We ran HSE06@PBE on ordered In1.5Ga0.5S3 [R3, rhombohedral] and found that its calculated lowest direct band-gap energy E_dir is 1.221 eV.
When ZnSnO2 [P4/nmm, tetragonal] is calculated with r²SCAN+rVV10 (remark: without LO-TO splitting), the top zone-centre optical mode is 560 cm⁻¹.
When BaPbZr2O6 [Fm-3m, cubic] is calculated with DFT-r2SCAN, the formation enthalpy is -3.13 eV/atom.
When HfWO4 [P4/mmm] is calculated with PBE+rVV10L, the average volume per atom is 10.4 Å³/atom.
Experiment gives GaAs (zincblende, F-43m) a band gap of 1.4 eV. We ran HSE06@PBE on WZ GaAs and found that its calculated band-gap energy is 1.24 eV.
We ran DFT (LDA) on Ge9Si [R3m] and found that its Debye temperature (elastic) is 389.7 K.
We ran DFT-PBE on Ga2Al2Sb3As [Cm, monoclinic] and found that its formation enthalpy is -0.20 eV/atom.
When LuGaN2 [R-3m, rhombohedral] is calculated with DFT-PBEsol, the average volume per atom is 11.2 Å³/atom.
As measured, unstrained LaAlO3 (R-3c) has a band gap of 5.6 eV (single crystal, optical measurement). When cubic LaAlO3 [Pm-3m] (+1.5% uniaxial strain along [110]) is calculated with PBE+D4, the calculated lowest direct band-gap energy E_dir is 3.474 eV.
We ran Tersoff (force field) on ordered Si0.5Ge0.5 [P3m1, trigonal] and found that its bulk modulus B is 86 GPa.
We ran DFT-r2SCAN on cubic CsSnBr3 and found that its average volume per atom is 39.9 Å³/atom.
We ran DFT-PBEsol on CrVBi2 [P-3m1, trigonal] (under biaxial strain of -0.8% in the (0001) plane) and found that its strain perpendicular to the (0001) plane is 0.910 %.